Computed values

According to DFT-LDA, YTaO4 in Cmmm has a calculated energy gap of 2.7 eV. Experiment gives YTaO4 (P2/c) an optical gap of 5.1 eV (at an unstated temperature, from absorption and luminescence, on a powder).
At the r2SCAN meta-GGA level, orthorhombic ZnBi<sub>2</sub>O<sub>6</sub> in Pmn2<sub>1</sub> (+2.4% [010] uniaxial strain) shows a calculated energy gap of 0.0 eV. In the lab, ZnBi2O6 (P42/mnm) shows a band gap of 1.8 eV (approximate, n-type conductor).
According to PBEsol+D3, trigonal MgZnO<sub>2</sub> in P3m1 (under biaxial strain of +1% in the (0001) plane) has a calculated energy gap of 1.8 eV. In the lab, Mg0.5Zn0.5O (alloy) shows a band gap of 4.5 eV (film, metastable solid solution).
According to r2SCAN+rVV10, Hf3Sn3N8 in R-3m (-1% biaxial strain in the (11-20) plane) has a calculated energy gap of 0.7 eV.
According to B3LYP, tetragonal SrCaTi<sub>2</sub>O<sub>6</sub> in I-42m (shear strain of +3% between the [100] and [001] directions) has a calculated energy gap of 4.1 eV.
According to r2SCAN+D3(BJ)-ATM, zinc-blende BP in F-43m (+0.75% biaxial strain in the (001) plane) has a calculated energy gap of 1.3 eV. Experiment gives unstrained BP (F-43m) a band gap of 2.1 eV (indirect).
At the r2SCAN meta-GGA level, L10 FePd (spin polarization neglected) shows a calculated energy gap of 0.0 eV.
At the DFT (PBEsol) level, trigonal Cd<sub>2</sub>HgS<sub>2</sub>Se in P3m1 (under biaxial strain of +0.8% in the (0001) plane) (remark: doubtful: the gap is so narrow that the bands may be crossed or inverted) shows a calculated energy gap of 0.1 eV.
According to PBE+D3(BJ), trigonal In<sub>5</sub>AlP<sub>3</sub>As<sub>3</sub> in P3m1 (shear strain of +3.6% between the [11-20] and [1-100] directions) has a calculated energy gap of 0.2 eV.
At the DFT-LDA level, hexagonal Ti<sub>2</sub>TaAlC<sub>2</sub> in P6<sub>3</sub>/mmc ((0001) plane strained biaxially by -3.6%, remaining dimensions unchanged) shows a calculated energy gap of 0.0 eV.
According to PBE0@PBE, Ca4HfN4 in P-1 has a calculated energy gap of 2.9 eV.
At the DFT-LDA level, AlB5N5P in P3m1 (at 2 GPa) shows a calculated energy gap of 0.0 eV.
At the PW91 level, rhombohedral Li<sub>2</sub>TiWO<sub>6</sub> in R3 (at a pressure of 6 GPa) shows a calculated energy gap of 3.5 eV.
At the PBE+D3(BJ) level, monoclinic HfTiBr<sub>8</sub> in P2 shows a calculated energy gap of 1.7 eV.
According to r2SCAN meta-GGA, ZrHf2SSe5 in P3m1 (-0.5% uniaxial strain along [0001]) has a calculated energy gap of 0.7 eV.
According to HSE06@PBE, tetragonal Na<sub>2</sub>CaOF<sub>2</sub> in P4/mmm has a calculated energy gap of 3.8 eV.
At the DFT-LDA level, orthorhombic Al<sub>4</sub>As<sub>3</sub>Sb in Pmm2 (under biaxial strain of -2.4% in the (100) plane) shows a calculated energy gap of 0.8 eV.
At the DFT (PBEsol) level, trigonal Li<sub>2</sub>ZrF<sub>6</sub> in P-31m (under biaxial strain of -0.5% in the (0001) plane) shows a calculated energy gap of 6.9 eV.
According to r2SCAN meta-GGA, cubic Rb<sub>2</sub>KInF<sub>6</sub> has a calculated energy gap of 6.3 eV.
According to MS2, trigonal Ga<sub>2</sub>PSb in P3m1 has a calculated energy gap of 0.0 eV.
At the revPBE level, trigonal BaAlGeH in P3m1 shows a calculated energy gap of 0.8 eV.
According to HSE03, orthorhombic TiSiO<sub>4</sub> in Cmmm (lattice parameters set to SnSiO<sub>4</sub> values) has a calculated energy gap of 2.3 eV.
According to rev-vdW-DF2, orthorhombic SnGeSe<sub>2</sub> in Pmc2<sub>1</sub> (lattice parameters set to SnGeS<sub>2</sub> values) has a calculated energy gap of 0.2 eV.
At the RPBE level, t-ZrO<sub>2</sub> (under uniaxial strain of +2.4% in the [001] direction, other dimensions fixed) shows a calculated energy gap of 4.0 eV. In the lab, unstrained ZrO2 (tetragonal, P42/nmc) shows a band gap of 5.8 eV.